Calculated properties

HfSnO in P3m1 was studied in SCAN+rVV10, where its DOS near E$_F$ (about ±0.2 eV) equals 0.255 states/eV per atom and its ⟨v$_F$⟩ equals 8.121 10⁵ m/s.

K$_2$YO$_6$I in Fm$\bar{3}$m (+2% (001) biaxial strain) was studied in DFT-LDA, where its energy relative to the unstrained structure equals 10.39 meV per atom and its average in-plane stress (σ$_{xx}$ + σ$_{yy}$)/2 (tensile > 0) equals 5.708 GPa.

Zn$_4$SSe$_3$ in P3m1 (under 6 GPa) was studied in hybrid DFT (HSE06), where its lattice parameter along the a axis equals 3.872 Å, its c lattice constant equals 12.74 Å, its density equals 5.326 g/cm^3, its average nearest-neighbor distance equals 2.360 Å, its shortest Se–neighbor distance in the first coordination shell equals 2.390 Å and its maximum first-shell bond length around selenium equals 2.413 Å.

Within PET-OMat-S (machine-learned potential), Hf4AuN2S in P-6m2, No. 187 is found to have a modulus of rigidity (Hill average) of 85.75 GPa, a polycrystalline Young's modulus (Hill) of 219.5 GPa, an elastic stiffness c11 of 262.2 GPa, an elastic stiffness c12 of 93.84 GPa, an elastic stiffness c13 of 128.1 GPa and an elastic stiffness c33 of 279.6 GPa.

La$_2$Ni$_3$Ga in P$\bar{6}$m2 was studied in hybrid DFT (HSE06), where its DOS near E$_F$ (about ±0.2 eV) equals 0.569 states/eV per atom.

Within MACE-MPA-0 (machine-learned potential), Nb$_2$Ni$_4$Al$_3$Ge$_3$ in I4/mmm (under 20 GPa) (remark: without LO-TO splitting) is found to have an ω$_{max}$(Γ) of 377 cm⁻¹.

PtPN in P2$_1$3 was studied in hybrid DFT (HSE06), where its E$_f$ equals -0.33 eV atom⁻¹.

SnGeS$_4$ in Pc was studied in DFT (r2SCAN), where its V/N equals 26.2 A^3/atom.

Fr$_2$MnI$_4$Cl$_2$ in I4/mmm was studied in hybrid DFT (HSE06) (remark: doubtful: the run may have ended in a false, metastable or unconverged electronic or spin state), where its calculated bandgap equals 0.00 eV.

Within DFT (PBEsol), BaAsSi in P$\bar{6}$m2 is found to have a DOS near E$_F$ (about ±0.2 eV) of 0.501 states/eV per atom, a ⟨v$_F$⟩ of 6.398 10⁵ m/s, a polarization-averaged intraband plasma energy of 4.996 eV, a basal-plane Drude plasma energy ħω_p of 5.615 eV, an unscreened plasma frequency along c of 3.437 eV and a (ρλ)_avg over directions of 15.34 10⁻¹⁶ Ω m².

CdPtSn2O6 in Cmmm (-0.75% uniaxial strain along [001]) was studied in BLYP, where its DOS near E$_F$ (about ±0.2 eV) equals 0.099 states/eV per atom, its energy relative to the unstrained structure equals 0.448 meV per atom and its uniaxial stress σ (positive in tension) equals -1.395 GPa.

Within DFT-LDA, YAg$_2$Si$_2$ in I4/mmm is found to have a V/N of 17.4 A^3/atom.

Within r2SCAN+rVV10, CaICl in C2/m is found to have a V/N of 34.1 A^3/atom.

Within DFT-LDA, CsLiZnTe$_2$ in P3m1 is found to have an electron band mass of 0.12 m₀.

Cs$_2$AlF$_5$ in P4/mmm was studied in DFT (PBEsol), where its lowest ω$_{opt}$(Γ) (< 0 if imaginary) equals 53.21 cm⁻¹, its mean electronic dielectric constant ε$_∞$ equals 2.094, its isotropically averaged refractive index n(λ → ∞) equals 1.447 and its Δn (n$_e$ − n$_o$) equals 0.039.

GaAl$_3$N$_4$ in P$\bar{4}$3m (+0.75% (001) biaxial strain) was studied in LAK, where its energy relative to the unstrained structure equals 1.072 meV per atom and its average in-plane stress (σ$_{xx}$ + σ$_{yy}$)/2 (tensile > 0) equals 2.219 GPa.

Sr$_4$Y$_3$Sc$_5$O$_{16}$ in Pm was studied in DFT (r2SCAN), where its ε(0) equals 19.6.

HfTiCN in R3m (at the lattice parameters of VTiCN) was studied in vdW-DF2, where its basal-plane resistivity scaling figure of merit (ρ$_{0λ}$) equals 8.874 10⁻¹⁶ Ω m² and its ρ$_0$ × λ (∥ c) equals 8.177 10⁻¹⁶ Ω m².

In$_4$P$_2$AsSb in P3m1 was studied in DFT-LDA, where its V/N equals 27.7 A^3/atom.

Within DFT (r2SCAN), Al$_4$NAs$_3$ in Amm2 (+1% (010) biaxial strain) is found to have a lattice parameter along the a axis of 3.821 Å, a b-axis length of 7.562 Å, a c lattice constant of 10.77 Å, a density of 3.700 g/cm^3, an average nearest-neighbor distance of 2.195 Å and a shortest As–neighbor distance in the first coordination shell of 2.356 Å.

Within PBEsol+SOC, SnCN$_2$ in P6$_3$/mmc is found to have a DOS near E$_F$ (about ±0.2 eV) of 0.057 states/eV per atom.

Within SCAN, PdTe$_5$ in P2/m is found to have a DOS near E$_F$ (about ±0.4 eV) of 0.413 states/eV per atom.

Experimentally, unstrained BaSi2 (P-3m1) has a volume of 25.20 Å³/atom (diffraction). BaSi$_2$ in P4$_3$32 (uniaxial strain ε = +0.5% along [001]) was studied in SevenNet-l3i5 (machine-learned potential), where its V/N equals 25.9 A^3/atom.

Within mBEEF, SnSi$_6$C in P3m1 (under 5 GPa) is found to have a V/N of 18.1 A^3/atom.